Compound  Symmetry  Case  experiment  Method  Remark  Result
Cu2GeS2Se  Imm2  on the lattice of Cu2SiS2Se  -  r2SCAN meta-GGA  doubtful: the gap is so narrow that the bands may be crossed or inverted  theoretical smallest direct gap 0.141 eV
SrMg$_{4}$Sc  F$\bar{4}$3m  uniaxial strain ∥ [110]: +2.4%, transverse dimensions constant  -  r2SCAN meta-GGA  -  mean distance to the nearest neighbour 3.222 Å; shortest distance from Sc to its first shell of neighbours 3.556 Å; longest distance from Sc to its first shell of neighbours 3.798 Å
Zr$_{2}$TaRu$_{6}$Sn$_{3}$  Cmmm  -  -  GGA-PBEsol  -  formation energy -0.38 eV per atom
ordered Mg$_{0.5}$Cd$_{0.5}$GeAs$_{2}$  I$\bar{4}$  -  -  GGA-PBEsol  -  bulk modulus 59 GPa
α-cristobalite silicon dioxide  P4$_{1}$2$_{1}$2  under biaxial strain of +1% in the (110) plane  unstrained SiO2 (P41212): volume = 14.40 Å³/atom (338 K, diffraction)  PET-MAD-S 1.6 (machine-learned potential)  -  volume 14.7 Å³ per atom
BeMgGeTe$_{4}$  I$\bar{4}$  -  -  PET-MAD-S 1.6 (machine-learned potential)  -  shear modulus (Hill average) 17.87 GPa; Young's modulus (Hill average) 45.18 GPa; elastic constant C11 45.12 GPa; elastic constant C12 21.24 GPa; elastic constant C13 26.79 GPa; elastic constant C33 49.14 GPa
TiSnTaSe6  P3m1  -  -  vdW-DF-C09  doubtful: it includes the strain energy of another functional's geometry  formation energy -0.75 eV per atom
SrPbSO6  P312  -  -  GGA-PBEsol  -  volume 13.4 Å³ per atom
VGaF$_{6}$  R$\bar{3}$  under biaxial strain of +1.5% in the (0001) plane  -  LDA+U  -  magnetic moment 0.25 μB per atom
SnCd$_{4}$Se$_{5}$  I$\bar{4}$  under biaxial strain of +3% in the (001) plane  -  PET-MAD-S 1.6 (machine-learned potential)  -  volume 30.9 Å³ per atom
trichromium silicide (Cr$_{3}$Si)  Pm$\bar{3}$n  -  -  HSE06 hybrid DFT  -  lowest optical phonon at the zone centre (negative if imaginary) 222.9 cm⁻¹
K$_{2}$SrOsO$_{6}$  Fm$\bar{3}$m  -  -  SevenNet-l3i5+D3(BJ) (machine-learned potential)  -  shear modulus (Hill average) 31.97 GPa; Young's modulus (Hill average) 83.59 GPa; elastic constant C11 150.8 GPa; elastic constant C12 33.16 GPa; elastic constant C44 20.72 GPa; Poisson's ratio (Hill average) 0.307
ordered Zn$_{0.5}$Hg$_{0.5}$Se$_{0.25}$Te$_{0.75}$  P3m1  under biaxial strain of -0.8% in the (10$\bar{1}$0) plane  -  r2SCAN meta-GGA  without LO-TO splitting  highest zone-center phonon 188 cm⁻¹
HfZrMn4  F-43m  -  -  PET-OMat-S (machine-learned potential)  doubtful: the differences between the cells may be largely numerical noise or rounding; without LO-TO splitting  highest zone-center phonon 310 cm⁻¹
ordered AlP$_{0.75}$As$_{0.25}$  R$\bar{3}$m  -  -  DFT-LDA  -  lowest optical phonon at the zone centre (negative if imaginary) 90.72 cm⁻¹
chalcopyrite CdGeAs2  I-42d  -  band gap = 0.53 eV  HISS  -  theoretical band gap 0.92 eV
KSeO2Cl  P21/m  -  -  RS-DDH  -  theoretical band gap 3.47 eV
BaHgSbH  P4/nmm  -  -  HSE06 hybrid DFT  -  volume 25.1 Å³ per atom
LiThNTe  R-3m  -  -  optPBE-vdW  -  lowest optical phonon at the zone centre (negative if imaginary) 65.91 cm⁻¹
Cu$_{2}$NiCo  P4/mmm  -  -  r2SCAN-L  -  volume 11.4 Å³ per atom
Fr$_{2}$CaH$_{4}$  I4/mmm  -  -  GGA-PBEsol  -  elastic Debye temperature 170.9 K
Ga$_{2}$AlPSb$_{2}$  P3m1  -  -  HISS  without LO-TO splitting  highest zone-center phonon 372 cm⁻¹
Be$_{2}$Hg$_{2}$ZnS$_{5}$  I$\bar{4}$m2  -  -  MACE-MPA-0 (machine-learned potential)  -  bulk modulus 66 GPa
Sc2Br4ICl  Cm  -  -  DFT-LDA  without LO-TO splitting  highest zone-center phonon 321 cm⁻¹